Calculations on Sn₂GaNb₅ (I4/mcm, #140) with r2SCAN+rVV10 yield a net spin moment of 0.00 μB per atom.
With HSE06, we obtain for Ca7Si3O (Cmcm) a computed electronic band gap of 0.22 eV.
With Boltzmann equation in PET-MAD, on a structure that the potential relaxed and DFT didn't, we obtain for Ga₂AuCuTe₄ (I4̄, #82) (temperature: 300) an orientationally averaged κ_ph at T = 300 K from the BTE with MLIP force constants of 0.67 W m-1 K-1, a highest principal lattice thermal conductivity at 300 K from the Peierls–Boltzmann equation with a machine-learned force field of 0.71 W m-1 K-1, a Boltzmann-transport lattice thermal conductivity κ_l along the poorest-conducting direction at 300 K from a machine-learned force field of 0.60 W m-1 K-1, a κ_ph anisotropy ratio (max/min, 300 K, MLFF + BTE) of 1.17, an isotropic average of κ_l at 300 K in the absence of isotopic disorder (MLFF-based Boltzmann transport calculation) of 0.68 W m-1 K-1 and an average fractional linewidth Γ/ω at T = 300 K from the phonon BTE with an ML potential of 6.94 %.
With r²SCAN, we obtain for Pd₂H₃ (Fdd2, #43) a formation energy from the elements of -0.01 eV atom⁻¹.
With r²SCAN, we obtain for CrAl₃O₆ (R3, #146) a volume per atom of 8.8 Å³ per atom.
Calculations on the (010) surface of Na2ZnF4 (Pbam) with r²SCAN yield a surface energy γ of 0.63 J/m^2.
With r2SCAN+rVV10, we obtain for GaGe2SbTe6 (P-31c) a formation energy from the elements of -0.14 eV atom⁻¹.
Calculations on Zn7CoTe8 (F-43m) with r2SCAN+rVV10 yield a maximum local magnetic moment of 2.32 μ_B, a magnetic polarization J of 0.00 T and an energy of the lowest non-ferromagnetic order relative to the ferromagnetic state of -38 meV per magnetic atom.
With HISS, we obtain for Sc₃LuLi₄C₂O₄ (R3m, #160) a computed electronic band gap at the HISS level of 1.16 eV and an offset of the lowest direct gap above the band gap calculated with HISS of 0.45 eV.
Calculations on Sc2CS (R-3m) with r²SCAN yield a net spin moment of 0.00 μB per atom.
Calculations on FeAlN2 (P-4m2) with r2SCAN, Reuss's bound at 300 K yield a bulk modulus (Reuss bound) at 300 K calculated with r²SCAN of 187.6 GPa.
With r²SCAN, we obtain for Mn₅CoS₄ (Pmm2, #25) a formation energy from the elements of -0.80 eV atom⁻¹.
With r²SCAN, we obtain for In₂CaO (P4/nmm, #129) (spin-restricted) a D_calc of 5.83 g/cm3, a cohesive energy of 3.97 eV atom⁻¹ and a DOS at E_F of 0.225 per eV per atom.
Calculations on Ni₅CuS₄ (C2, #5) with PBEsol yield a bulk elastic modulus of 138 GPa.
With HSE06, we obtain for In₂MgP₁₂N₂₂ (Pm, #6) a volume per atom of 13.1 Å³ per atom.
With r2SCAN with the gap of HSE06, with independent particles, we obtain for AgLaCaSeS₂ (Pnma, #62) a k (film, λ = 248 nm) of 1.29 and a refractive index n of the film at 248 nm of 2.84.
Calculations on Ag₂Br (Cmcm, #63) with rev-vdW-DF2 yield a net spin moment of 0.00 μB per atom.
With r²SCAN, we obtain for GaGe₆Sb (I4̄2m, #121) an elastic shear modulus of 46 GPa and a Young's modulus (Y) of 111 GPa.
Calculations on Si₂Te₃ (C2/m, #12) with r²SCAN yield a computed minimum direct energy gap of 1.93 eV. Experiment gives Si2Te3 (P-31c) a band gap of 2.2 eV.
Calculations on LaSiAsP2 (Pna21) (temperature: 300) with r²SCAN yield a lattice contribution to the thermal conductivity at 300 K (directional average, single isotope per element, r2SCAN + BTE) of 4.23 W m-1 K-1, a relative weight of four-phonon processes in the scattering of heat-conducting phonons at 300 K (r2SCAN Boltzmann transport) of 4.6 % and a Λ at κ_cum/κ_L = 0.5 (r2SCAN phonon BTE, 300 K) of 27.8 nm.
With HSE06, we obtain for ScAsS₄ (P1̄, #2) a computed electronic band gap of 2.48 eV.
With r²SCAN, we obtain for wurtzite LiCl a volume per atom of 20.4 Å³ per atom. Measurements on LiCl (Fm-3m) find a volume of 17.00 Å³/atom (diffraction).
Calculations on AlLaTeO₆ (P6₃22, #182) with a learned potential, quasi-harmonic to first order, on a structure that the potential relaxed and DFT didn't yield an average linear thermal expansion coefficient at 300 K (machine-learning potential) of 4.7 ppm/K, an average coefficient of linear thermal expansion between 300 and 1000 K from a machine-learned interatomic potential of 6.1 ppm/K, a Grüneisen parameter γ at 300 K (MLIP) of 0.93, a thermal pressure coefficient at 300 K from a machine-learning potential of 2.13 MPa/K, a lattice thermal expansion coefficient (1/a)(da/dT) at 300 K with an ML potential of 5.5 ppm/K and a coefficient of thermal expansion in the b direction at 300 K calculated with a machine learning interatomic potential of 5.5 ppm/K.
With r²SCAN, we obtain for FeSc (Pm3̄m, #221) a D_calc of 4.92 g/cm3, an E_hull (compound itself excluded from the hull) of 237 meV atom⁻¹, a cohesive energy of 4.23 eV atom⁻¹ and a DOS at E_F of 1.45 per eV per atom.
Calculations on CaAsPO6 (P-6c2) with DD-r2SCANH with spin-orbit coupling yield a lowest direct band-to-band transition energy minus band gap in DD-r2SCANH of 0.22 eV.
With HSE06, we obtain for RuSi₂Se₂ (P2₁/c, #14) a computed minimum direct energy gap of 1.55 eV.
With Boltzmann equation in PET-MAD, on a structure that the potential relaxed and DFT didn't, we obtain for InCdPS (P3m1, #156) (temperature: 300) an orientationally averaged κ_ph at T = 300 K from the BTE with MLIP force constants of 18.70 W m-1 K-1, a highest principal lattice thermal conductivity at 300 K from the Peierls–Boltzmann equation with a machine-learned force field of 18.96 W m-1 K-1, a Boltzmann-transport lattice thermal conductivity κ_l along the poorest-conducting direction at 300 K from a machine-learned force field of 18.19 W m-1 K-1, a κ_ph anisotropy ratio (max/min, 300 K, MLFF + BTE) of 1.04, an isotropic average of κ_l at 300 K in the absence of isotopic disorder (MLFF-based Boltzmann transport calculation) of 19.29 W m-1 K-1 and an average fractional linewidth Γ/ω at T = 300 K from the phonon BTE with an ML potential of 0.67 %.
With r2SCAN+U, we obtain for VTiCrO₆ (Pc, #7) a volume per atom of 10.1 Å³ per atom.
With r2SCAN0, we obtain for HgSiO₃ (P6₃/m, #176) a computed minimum direct energy gap of 5.57 eV, a D_calc of 5.03 g/cm3 and an E_hull (compound itself excluded from the hull) of 123 meV atom⁻¹.
With HSE06, we obtain for Be₂Zn₃S₅ (P2₁, #4) a volume per atom of 17.5 Å³ per atom.
With r²SCAN, we obtain for RhCoFe₂(001) surface (P4/mmm, #123) a surface energy γ of 2.54 J/m^2.
Calculations on InCdMg₅NaO₈ (Immm, #71) with r2SCANh yield a computed electronic band gap of 4.28 eV.